DFT results

* K<sub>2</sub>TiOS<sub>2</sub> (P2<sub>1</sub>/c): r²SCAN+rVV10 shear modulus of elasticity 12.7 GPa, modulus of elasticity 33 GPa
* langasite-type La<sub>3</sub>Ga<sub>5</sub>HfO<sub>14</sub>, temperature: 300: HSE lattice thermal conductivity along the c axis at 300 K (BTE, HSE06) 1.20 W m-1 K-1
* PtAsP (P2<sub>1</sub>3): HSE calculated smallest valence-to-conduction band separation at the same k-point 1.79 eV
* LiAl3 (R-3m): r²SCAN density 2.25 g/cc, energy above the convex hull of competing phases 78 meV atom⁻¹, cohesive energy per atom 3.11 eV/atom, density of states at the Fermi level 0.36 per eV per atom
* silicon phosphide (P4<sub>2</sub>/m): r²SCAN shear modulus of elasticity 26 GPa, modulus of elasticity 62 GPa
* Fe<sub>5</sub>AlSi<sub>4</sub> (P4/mmm): linear response in r²SCAN r2SCAN e-ph coupling parameter λ (incl. SOC correction, if any) 0.07
* ScAg<sub>3</sub>In<sub>2</sub> (P6<sub>3</sub>/mmc): r²SCAN ω<sub>p</sub>,mid/ω<sub>p</sub>,max (principal values) 0.88, solar absorptance α<sub>s</sub> (flat surface) 36 %, light transmittance τ<sub>v</sub> of a layer of thickness 10 nm under daylight illumination 26 %, plasmonic quality factor −ε<sub>1</sub>/ε<sub>2</sub> at 633 nm 0.27, optical reflectance for 633 nm light 58 %, polarization-dependent reflectance difference (633 nm) 15 points
* BaXeF8 (P422): r²SCAN+rVV10 density 4.81 g/cc, energy above the convex hull of competing phases 13 meV atom⁻¹, cohesive energy per atom 2.72 eV/atom
* BaN4 (Pnma), wavelength: 532, thickness: 10: r²SCAN optical reflectance for 532 nm light 49 %, plasmonic quality factor −ε<sub>1</sub>/ε<sub>2</sub> at 532 nm 1.07, L* 78, a* -1, colour coordinate b* 29, C* 29
* Li2Ba5Ga2P4H2S2 (Imm2): r²SCAN net spin moment 0.00 μB per atom
* RbTl<sub>6</sub>In<sub>7</sub>S<sub>14</sub> (R-3), temperature: 300: Boltzmann equation in PET-MAD, on a structure that the potential relaxed and DFT didn't phonon ⟨Γ/ω⟩ at 300 K (MLIP, BTE) 8.52 %
* SrSn<sub>2</sub>Bi<sub>2</sub> (R-3m): HSE06, intrinsic part, bands filled at 300 K spin Hall conductivity (HSE06) 128 ħ/e S/cm, σ<sub>SH</sub> (HSE06, spin ∥ spin current) 76 ħ/e S/cm
* HgGa<sub>2</sub>Se<sub>2</sub> (P6<sub>3</sub>/mmc): HSE06+D3 mean atomic volume 25.1 Å³/atom
* TiReO4 (P2/c, monoclinic): r²SCAN+rVV10 density 7.95 g/cc, energy above the convex hull of competing phases 96 meV atom⁻¹, cohesive energy per atom 6.49 eV/atom
* antiperovskite Ca<sub>3</sub>BiN: derived from AMSET without the carriers' screening of phonons (r²SCAN's bands fitted to HSE06's, with spin-orbit coupling), and from the phonons' Boltzmann equation (r²SCAN) peak p-type ZT at 900 K with the lattice thermal conductivity scaled from 300 K 0.33
* Na<sub>3</sub>CaLaN (P3m1): vdW-DF-cx formation energy per atom -0.42 eV/atom
* PbGaSbO<sub>6</sub> (P4<sub>2</sub>nm): HSE calculated bandgap energy 1.81 eV
* Ir2Cu3 (R-3m): GGA-PBEsol mean atomic volume 12.7 Å³/atom
* PZT 50/50 (R3m): HSE06, of the electrons alone, at long wavelengths linear birefringence 0.081, refraction index 2.374; vs observed: PbZr0.5Ti0.5O3 (alloy, P4mm): refractive index = 2.54 (film, ellipsometry at 633 nm)
* CsSe3 (Pbca): a learned potential, on a structure that the potential relaxed and DFT didn't mean atomic volume of the structure optimised with a machine-learned potential and not with DFT 36.46 Å³/atom, MLFF formation energy E<sub>form</sub> of the MLFF-optimised structure without DFT re-optimisation -0.600 eV/atom, energy relative to competing phases from a machine-learning potential, on a geometry optimized with the potential but not with DFT 47 meV atom⁻¹
* Fe<sub>2</sub>Al<sub>3</sub>Ti<sub>5</sub>N<sub>10</sub> (P3m1): r²SCAN largest local moment 3.17 Bohr magnetons, J<sub>s</sub> 0.00 T, magnitude of the spin polarisation P at the Fermi energy 0.00 %, energy gain of the FM state over the most stable alternative spin configuration -219 meV per magnetic atom
* Hf2ZrO6 (Imma), temperature: 300: Boltzmann equation in r²SCAN κ<sub>l</sub>,avg (300 K, phonon BTE, r2SCAN) 12.00 W m-1 K-1, smallest principal value of the lattice thermal conductivity tensor at 300 K calculated with the r²SCAN functional 5.58 W m-1 K-1, maximum-to-minimum directional phonon thermal conductivity ratio at 300 K from the r²SCAN functional 2.8, r2SCAN average phonon linewidth-to-frequency ratio at 300 K 1.7 %, fractional contribution of intermode tunnelling to κ<sub>ph</sub> at T = 300 K from the phonon Boltzmann equation in r2SCAN 3.95 %
* cubic perovskite CsAuBr3: r²SCAN polarization-dependent reflectance difference (633 nm) 0 points
* HoCr<sub>6</sub>Ge<sub>4</sub>C (R-3m): r²SCAN (remark: 4f levels left out) calculated bandgap energy 0.00 eV